* Co6Nb4Ta3 (R-3m, #166): DFT (r2SCAN) bulk modulus B 234 GPa
* CHf5O2Zr (Cm, #8): DFT (r2SCAN) bulk modulus B 178 GPa
* GeNiTi half-Heusler: DFT (r2SCAN) bulk modulus B 160 GPa
* InSnI3 (C2/m): PET-OMAD-S+D3(BJ) (machine-learned potential) (remark: doubtful: it relaxed to a cell whose proportions differ from the given one's by over 8%) bulk modulus B 20 GPa
* AsClSe (C2/m, #12): rVV10 bulk modulus B 28 GPa
* Co2Fe6Ni6PdPt (Fmm2, #42): PET-OMat-S (machine-learned potential) bulk modulus B 115 GPa
* In4Rh3 (R-3m, #166): PET-OMAD-S (machine-learned potential) bulk modulus B 131 GPa
* Mg3RhAg2 (P4/mmm): DFT-PBEsol bulk modulus B 85 GPa
* Al13Co4 (Pnnm, #58): MACE-MPA-0 (machine-learned potential) bulk modulus B 131 GPa
* Co3Ni3Ru (R3m, #160): SevenNet-0 (machine-learned potential) bulk modulus B 229 GPa
* S2Te3Zn5 (I-4m2, #119): DFT-PBEsol bulk modulus B 59 GPa
* AlCCo2Ru (P4/mmm, #123): DFT (r2SCAN) (remark: doubtful) bulk modulus B 230 GPa
* Pd7PtSn (Fmm2, #42): SevenNet-l3i5 (machine-learned potential) bulk modulus B 165 GPa
* Zr6Ga2Al (P-62m): DFT-PBEsol bulk modulus B 110 GPa
* Al3Cu2Sr4 (C2/m, #12): DFT-PBEsol bulk modulus B 31 GPa
* LaN2O3Sc3 (Cm, #8): MACE-MPA-0+D3(BJ) (machine-learned potential) bulk modulus B 112 GPa
* AuCaGaIn (C2/m, #12): DFT-PBEsol bulk modulus B 70 GPa
* AgBr4ClPb2 (C2/m, #12): DFT-PBEsol bulk modulus B 37 GPa
* zinc-blende manganese monoselenide: SevenNet-l3i5 (machine-learned potential) bulk modulus B 56 GPa
* Ni2PdSi2 (P4/mbm, #127): PET-OMat-S (machine-learned potential) bulk modulus B 186 GPa
* LaPtGe3 (I4mm): DFT-PBEsol bulk modulus B 107 GPa
* Al2Cu2S2SeTe (Pm, #6): PET-MAD-S 1.6 (machine-learned potential) bulk modulus B 65 GPa
* Sr2SnO4 (Fddd): DFT (r2SCAN) bulk modulus B 78 GPa; vs experiment: Sr2SnO4 (I4/mmm): bulk modulus 122 GPa (powder, synchrotron XRD in a diamond anvil cell)
* AlCaPt (Pbcm, #57): MACE-MPA-0 (machine-learned potential) bulk modulus B 67 GPa
* Al3CuTi2 (P6_3/mmc, #194): DFT-PBEsol bulk modulus B 126 GPa
* B3N6NaSr4 (Im-3m, #229): DFT-PBEsol bulk modulus B 79 GPa
* Pd5Se (P-1, #2): PET-OMat-S (machine-learned potential) bulk modulus B 145 GPa
* Fe3RuTi4 (P4/mmm, #123): SevenNet-0 (machine-learned potential) bulk modulus B 177 GPa
* AlIn4P2Sb3 (Imm2, #44): DFT-PBEsol bulk modulus B 53 GPa
* Nb4BSi (P4/mcc): DFT-PBEsol bulk modulus B 218 GPa
* wolframite-type scandium orthotantalate (P2/c, #13): MACE-MPA-0+D3(BJ) (machine-learned potential) bulk modulus B 171 GPa
* AgCdAlTe3 (Cm): PET-OMat-S (machine-learned potential) bulk modulus B 39 GPa